Simulation summary

According to r²SCAN, MgHfSb in Fmmm has a bulk modulus of 75 GPa.
At the HSE level, a (001)-oriented Ti₈In surface in I4/mmm, no. 139 (5.9 Å thick layer) shows a work function of 3.7 eV.
According to N12-SX, a (101̄0)-oriented Po surface in R3̄m, no. 166 (8.2 Å thick layer) has a calculated band gap of 0.0 eV. In experiments on bulk Po (β, simple rhombohedral, R-3m), the band gap is 0 eV (metallic, no gap).
According to HSE, La₄CoNi₃O₁₀ in P1̄, no. 2 has a volume of 13 Å³ per atom.
According to DFT-LDA, Ca₂Ir₃Rh in R3̄m, no. 166 has a density of states within about 0.4 eV of the Fermi level of 1.014 states/eV per atom.
At the HSE level, a neutral Ag interstitial in Ag3AsO4 in P-1 (32-atom cell) shows a calculated widest gap near the Fermi level of 0.741 eV and a calculated gap between filled and empty levels of 0.000 eV. As measured, Ag3AsO4 (P-43n) has an optical gap of 1.55 eV (from a Tauc plot for direct transitions, at an unstated temperature, by diffuse reflectance, on a powder).
According to r²SCAN, a Sn_Al center (next to 6 Al and 6 Cu) in Cu₃Al₄ in R3̄m, no. 166 (2.78% Sn doping) has a density of states within about 0.4 eV of the Fermi level of 0.305 states/eV per atom.
According to r²SCAN, Ag₂GeS₃ in Cmc2₁, no. 36 has a lattice constant a of 11.82 Å, a lattice constant b of 7.039 Å and a lattice constant c of 6.450 Å. Measurements on Ag2GeS3 (Cmc21) find a = 11.79, b = 7.075, c = 6.342 Å (powder XRD refinement, on the paper's own axes).
According to PBEsol+D3, a (010)-oriented CuPS surface in Pnma, no. 62 (8.8 Å thick layer) has a calculated band gap of 0.0 eV.
According to GGA-PBEsol, Ti₂Ru₃BiSb in Cm, no. 8 (remark: doubtful: the gap is so narrow that the bands may be inverted) has a mean electron effective mass of 0.65 electron masses.
At the HSE level, IrGaO₄ in I4₁md, no. 109 shows a formation energy of -1.1 eV per atom.
At the HISS level, a (001)-oriented YFeF₆ surface in Fm3̄m, no. 225 (4.1 Å thick layer) shows an ionization potential of 9.4 eV.
At the r²SCAN+D3(BJ) level, a Pt_La× center (site 6 of 7) in La₇RuPt₄ in Cm, no. 8 (36-site supercell, all Δμ = 0 relative to the elemental phases) shows a formation energy of 1.3 eV.
At the DFT-LDA level, four-layer hexagonal BaRuO₃ (remark: doubtful: it includes the strain energy of another functional's geometry) shows a formation energy of -2.2 eV per atom.
According to r²SCAN, a V_O× center in YSO in Cmce, no. 64 (36-site supercell, all Δμ = 0 relative to the elemental phases) has a formation energy of 6.9 eV.
According to r²SCAN+D4, In3SbTe6 in Pm has a density of states within about 0.4 eV of the Fermi level of 0.244 states/eV per atom.